DFT results

3R-MoSSe [R3m] by GFN1-xTB (tight binding) (remark: doubtful: it relaxed to a cell whose proportions differ from the given one's by over 8%) => calculated E<sub>g</sub> 1.0 eV; vs experiment: MoSSe (Janus 1H monolayer, P3m1): optical gap = 1.75 eV (monolayer, 77 K, photoluminescence)
AlGa<sub>5</sub>N<sub>6</sub> [Cm], (001) biaxial strain, ε = -1.2% by SevenNet-l3i5 (machine-learned potential) => strain-induced change in total energy 3.372 meV per atom, mean in-plane stress σ<sub>∥</sub> (positive = tensile) -3.964 GPa
NbC [P-6m2] by PBEsol => electronic DOS in a window of about ±0.2 eV centered on the Fermi energy 0.802 states/eV per atom, Fermi velocity averaged over the Fermi surface 3.737 10⁵ m/s
MoW<sub>2</sub>S<sub>6</sub> [P3m1], (0001) biaxial strain, ε = +1.5% by GFN1-xTB (tight binding) (remark: doubtful: it relaxed to a cell whose proportions differ from the given one's by over 8%) => softest optical mode frequency at q = 0 (negative if unstable) 20.32 cm⁻¹
TiZrO<sub>4</sub> [Pc], under uniaxial strain of +1.5% in the [100] direction, other dimensions fixed by PBE (remark: doubtful) => electron effective mass 2.24 m_0
SnPt2S6 [P-3m1] by r²SCAN+rVV10 => formation energy -0.5 eV/atom
Al<sub>2</sub>Co<sub>4</sub>NbTi [P-4m2], (001) biaxial strain, ε = -0.5% by PBE => calculated E<sub>g</sub> 0.0 eV
GeSi<sub>2</sub>N<sub>4</sub> [Imma], (001) biaxial strain, ε = -1.6% by PBE (remark: doubtful) => strain-induced change in total energy 7.801 meV per atom